Lattice constant c, by material and method

quartz (SiO2) (P3121): experiment: 5.39 Å (α quartz, 298 K); 5.41 Å (α-quartz); 5.405 Å (quartz, 298 K); 5.371 Å (α-quartz, polycrystal, natural mineral in ore, XRD Rietveld refinement) | calculated: DFT (PBE) 5.512 Å; DFT (PBEsol) 5.452 Å; DFT (r2SCAN) 5.421 Å
LaBi2O4Cl (P4/mmm): experiment: 9.127 Å (X-ray and neutron powder diffraction) | calculated: DFT (PBEsol) 9.006 Å; DFT (PBE) 9.252 Å; DFT (r2SCAN) 9.14 Å
Zr6CoSn2 (P-62m): experiment: 3.45 Å (polycrystal, powder X-ray diffraction) | calculated: DFT (r2SCAN) 3.498 Å
EuIr2P2 (P3221): experiment: 7.055 Å | calculated: PBE+U 7.127 Å
GdAu3Al7 (R-3c): experiment: 20.947 Å (single crystal, 295 K, single-crystal X-ray diffraction) | calculated: DFT (PBE) 21.15 Å; PBE+U 21.16 Å
NaScS2 (R-3m): experiment: 19.744 Å (α-NaFeO2 type) | calculated: DFT (r2SCAN) 19.65 Å; DFT (PBEsol) 19.65 Å; hybrid DFT (HSE06) 19.77 Å
O2-LiCoO2 (P63mc): experiment: 9.52 Å (O2) | calculated: DFT (PBEsol) 9.381 Å
Hf3PbC2 (P63/mmc): experiment: 19.766 Å (polycrystal, Rietveld refinement) | calculated: DFT (r2SCAN) 19.88 Å
CaN2 (I4/mmm): experiment: 5.984 Å (298 K, powder X-ray diffraction) | calculated: DFT (r2SCAN) 5.968 Å; DFT (PBE) 5.965 Å; DFT (PBEsol) 5.911 Å
BaNiSn3 (I4mm): experiment: 10.93 Å (single crystal, single-crystal X-ray diffraction) | calculated: DFT (r2SCAN) 10.95 Å
2H-BaNiO3 (P63/mmc): experiment: 4.832 Å (hexagonal, powder) | calculated: DFT (PBEsol) 4.778 Å; hybrid DFT (HSE06) 4.775 Å; DFT (r2SCAN) 4.779 Å
NdAuAl4Ge2 (R-3m): experiment: 31.359 Å (rhombohedral, triangular Nd layers, single crystal, hexagonal setting, X-ray diffraction) | calculated: DFT (PBE) 31.98 Å